DFT results

Q: What does B3LYP give for ZrCl4 (P2/c) (remark: it relaxed far from the starting structure)?
A: The atomic volume is 74.9 Å³/atom.
Measurements on it find a volume of 27.82 Å³/atom (diffraction).

Q: What does r2SCAN+D4 give for K2Mg(CO3)2 (R-3m)?
A: The bulk modulus is 67 GPa.
Measurements on K2Mg(CO3)2 (R-3m) find a bulk modulus of 57 GPa (single crystal, synchrotron single-crystal XRD in a diamond-anvil cell).

Task: estimate the optB86b-vdW result for FeB-type LaSi (Pnma, orthorhombic).
Answer: E_form -0.76 eV/atom
In the lab, LaSi (Pnma) shows a formation enthalpy of -130 kJ/mol (298 K).

Q: What does r2SCAN+rVV10 give for Ba4B11O20F (Cmc21)?
A: The calculated minimum direct band gap is 5.55 eV.

Q: What does RPBE give for hexagonal ReB2 (P63/mmc)?
A: The orientation-averaged shear modulus G is 267 GPa, the polycrystalline Young's modulus E is 630 GPa, the orientation-averaged Poisson's ratio is 0.181, the second-order elastic constant C11 is 620 GPa, the second-order elastic constant C12 is 151 GPa and the second-order elastic constant C13 is 119 GPa.
In the lab, it shows a shear modulus of 273 GPa (hexagonal ReB2 type, 295 K, resonant ultrasound spectroscopy), a Young's modulus of 642 GPa (polycrystal, 300 K, resonant ultrasound spectroscopy), a Poisson's ratio of 0.21 (hexagonal ReB2 type, 295 K, resonant ultrasound spectroscopy), a C11 of 674 GPa (hexagonal ReB2 type, 295 K, resonant ultrasound spectroscopy), a C12 of 192 GPa (hexagonal ReB2 type, 295 K, resonant ultrasound spectroscopy) and a C13 of 185 GPa (295 K, resonant ultrasound spectroscopy).

Q: What does HSE06 give for perovskite RbMnF3 (r2SCAN+U relaxed structure) (remark: on the structure from r²SCAN+U, of the electrons alone, at long wavelengths)?
A: The refr. index is 1.50 and the n_max − n_min is 0.000.
In the lab, it shows a refractive index of 1.478 (at 589 nm).

Task: estimate the r2SCAN+rVV10 result for cerium rhodium arsenide (CeRhAs) (Pnma, orthorhombic).
Answer: calculated E_gap 0.10 eV

Task: estimate the optB88-vdW result for rock-salt CdO (remark: the same as without the splitting, since it is a metal in optB88-vdW).
Answer: ω_max(Γ) with LO-TO splitting 247 cm-1
As measured, it has a zone-centre LO phonon of 527 cm⁻¹ (cubic).

Q: What does BEEF-vdW, with its ensemble's spread give for CsCl-type ScRu?
A: The E_form is -0.56 eV/atom.
In the lab, it shows a formation enthalpy of -89 kJ/mol (give or take 0.023, by direct synthesis calorimetry).

Q: What does LDA give for tetragonal Heusler Rh2FeSn?
A: The atomic volume is 14.2 Å³/atom.

Task: estimate the PBE0 result for NaYTe4O10 (P42/nbc).
Answer: calculated E_gap 5.27 eV

Task: estimate the BLYP result for lawrencite (FeCl2) (R-3m) (remark: it relaxed far from the starting structure).
Answer: E_form -0.80 eV/atom
In the lab, it shows a formation enthalpy of -1.186 eV/atom.